First-principles data

Calculations on W4GeC [P2/c] with r²SCAN-L (remark: doubtful: it includes the strain energy of another functional's geometry) yield a ΔHf of 0.4 eV per atom.
Calculations on Rh2Cu4Al9 [P-3m1, trigonal] with SevenNet-0 (machine-learned potential) (remark: without LO-TO splitting) yield a top zone-centre optical mode of 331 1/cm.
Calculations on CdHg3Te4 [Pmn21, orthorhombic] with DFT (PBEsol) (remark: doubtful: the gap is so narrow that the bands may be crossed or inverted) yield a calculated lowest direct bandgap of 0.047 eV.
Calculations on Ta2InSe2S2 [Cc, monoclinic] (Cc order with 71% unlike pairs) with DFT (r2SCAN) yield a crystallographic density Dx of 6.826 g/cm^3, a mean NN distance of 2.552 angstrom, an a-axis lattice constant of 6.832 angstrom, a lattice parameter b of 16.87 angstrom, a c lattice constant of 6.815 angstrom and an angle between the a and c axes of the conventional cell of 120.0 degrees.
With SCAN, we obtain for wurtzite-derived Mg2PN3 (+1.2% biaxial strain in the (100) plane) a calculated band-gap energy of 4.2 eV. Experiment gives unstrained Mg2PN3 (Cmc21) a band gap of 5.0 eV (powder, diffuse reflectance).
With DFT (PBEsol), we obtain for Co3Zn2Al [I4/mmm, tetragonal] a mean atomic volume of 11 A^3/atom.
Calculations on PbZn4Te5 [I4/mmm, tetragonal] with DFT (r2SCAN) yield an optical reflectivity at a wavelength of 589 nm of 48.33 %, a n at 589 nm of 4.453, a k (589 nm) of 2.176, a n at 193 nm of 1.177 and a k (193 nm) of 1.706.
With OFR2, we obtain for SrMgNi4Sn2 [R-3m, rhombohedral] (remark: doubtful: it includes the strain energy of another functional's geometry) a ΔHf of -0.2 eV per atom.
With DFT (PBEsol), we obtain for CaInVF6 [P312, trigonal] (-1% uniaxial strain along [0001]) a DOS within ~0.2 eV of EF of 0.903 states/eV per atom, a spin polarization P close to the Fermi level of 100 %, a largest on-site spin moment of 1.857 μB, a strain energy per atom of 0.270 meV/atom and a tension-positive uniaxial stress of -0.176 GPa.
Calculations on VFe2C [Pna21, orthorhombic] with BEEF-vdW yield a net magnetic moment μ of 0.4 μB per atom.
With DFT (LDA), we obtain for CaPb3Ge2O8 [C2, monoclinic] (+1% uniaxial strain along [010], other dimensions held) a calculated band-gap energy of 2.9 eV.
With hybrid DFT (HSE06), we obtain for Hg3STe2 [P1, triclinic] (remark: doubtful: a label or description may not fit the structure that was computed) a total energy with respect to the C2 configuration with 38% unlike-atom pairs of 3.823 meV/atom.
With DFT (r2SCAN), we obtain for double perovskite Cs2NaYbCl6 (remark: doubtful) a directionally averaged hole effective mass (harmonic mean) of 1.790 m₀.
With vdW-DF2, we obtain for Hf2Pt2Co2ZnGa [P-4m2, tetragonal] a DOS within ~0.2 eV of EF of 0.655 states/eV per atom, a spin polarization P close to the Fermi level of -19.53 % and a largest on-site spin moment of 0.998 μB.
With DFT (PBEsol), we obtain for In4Ga2AlP7 [R3m, rhombohedral] (+1% uniaxial strain along [1-100], other dimensions held) a directionally averaged hole effective mass (harmonic mean) of 0.183 m₀, a strain energy per atom of 0.865 meV/atom and a tension-positive uniaxial stress of 1.265 GPa.
With DFT (PBEsol), we obtain for V6MnCo [Pm-3] a DOS within ~0.2 eV of EF of 0.918 states/eV per atom.